Simulation summary

- KNa$_{2}$Sb, film with its surfaces parallel to the (110) planes, about 8 Å thick: DFT (PBEsol) calculated E$_{gap}$ 0.2 eV
- Cs$_{2}$Te$_{3}$ (Cmc2$_{1}$), (110) slab, 20.6 Å film: HSE06@PBE calculated E$_{gap}$ 1.3 eV
- Cs$_{2}$LiIrBr$_{6}$ (P$\bar{3}$m1), (11$\bar{2}$0) slab, 11.2 Å film: TASK calculated E$_{gap}$ 2.1 eV
- PtCu$_{6}$ (I4/mmm), (001) slab, 11.4 Å film: HISS calculated E$_{gap}$ 0.0 eV
- Ti3NbRu4 (P4/mmm): hybrid DFT (HSE06) calculated E$_{gap}$ 0.0 eV
- PdAuIn$_{2}$ (Fm$\bar{3}$m): TM calculated E$_{gap}$ 0.0 eV
- NiAu$_{5}$, film with its surfaces parallel to the (100) planes, about 13 Å thick ({100} on the underlying tetragonal axes), with Ag for the outermost Au: hybrid DFT (HSE06) calculated E$_{gap}$ 0.0 eV
- MgCdSSe (Pm), (010) slab, 18.7 Å film: HSE12 calculated E$_{gap}$ 3.1 eV
- Ag$_{2}$In$_{3}$ (C2/m), (100) slab, 9.0 Å film: HISS calculated E$_{gap}$ 0.0 eV
- AgIn$_{5}$, film with its surfaces parallel to the (010) planes, about 13 Å thick, with Cd for the outermost In: hybrid DFT (HSE06) calculated E$_{gap}$ 0.0 eV
- ordered Si$_{0.5}$Sn$_{0.5}$ (Fmmm), (001) slab, 11.0 Å film, hydrogen-capped: DFT (PBEsol) calculated E$_{gap}$ 0.0 eV
- YbNi$_{2}$Ge$_{2}$ (I4/mmm): hybrid DFT (HSE06) calculated E$_{gap}$ 0.0 eV; vs expt.: band gap = 0 eV (a metal, no gap)